Computed values

Q: What does HISS give for Ta₈V₃Mo [I4mm]?
A: The atomic volume is 16.7 Å^3/atom.

Task: estimate the HSE result for Li2ScInTe4 [Fdd2].
Answer: atomic volume 26.2 Å^3/atom

Q: What does HSE give for TlAsP2Se6 [P21]?
A: The atomic volume is 29.3 Å^3/atom.

Q: What does GGA-PBEsol give for NbVW₂O₁₀ [C2]?
A: The atomic volume is 11.8 Å^3/atom.

Q: What does r²SCAN give for TiAl₈ [I4/mmm]?
A: The atomic volume is 15.9 Å^3/atom.

Q: What does r²SCAN give for Ir₄Sb₃AsTe₄ [P1]?
A: The atomic volume is 21.8 Å^3/atom.

Q: What does GGA-PBEsol give for ordered Mg₀.₈₇₅Hg₀.₁₂₅S₀.₂₅Te₀.₇₅ [Pm]?
A: The atomic volume is 30.6 Å^3/atom.

Q: What does MACE-MPA-0+D3(BJ) (machine-learned potential) give for KCO₂H [Cmcm]?
A: The atomic volume is 14.4 Å^3/atom.

Q: What does HSE give for Zn2Ge2TeSe [Pm]?
A: The atomic volume is 21.7 Å^3/atom.

Task: estimate the GGA-PBEsol result for Sr2CaMgCl8 [Immm].
Answer: atomic volume 28.5 Å^3/atom

Task: estimate the r²SCAN result for ordered HfSb₀.₂₅As₀.₅P₀.₂₅ [P6̄m2].
Answer: atomic volume 20.3 Å^3/atom

Q: What does SevenNet-0 (machine-learned potential) give for RuCoCu [P3̄m1]?
A: The atomic volume is 12.4 Å^3/atom.

Task: estimate the r²SCAN result for Zr₇ScPb₈ [Cm].
Answer: atomic volume 24.6 Å^3/atom

As measured, ZnS (P63mc) has a volume of 19.81 Å³/atom (diffraction).
Q: What does MACE-MPA-0 (machine-learned potential) give for wurtzite zinc sulfide?
A: The atomic volume is 20.3 Å^3/atom.

Q: What does r2SCAN+D3(BJ) give for HfZr2S2Te4 [Cm]?
A: The atomic volume is 28.5 Å^3/atom.

Q: What does GGA-PBEsol give for Mg₄SeO₃ [Pm3̄m]?
A: The atomic volume is 12.5 Å^3/atom.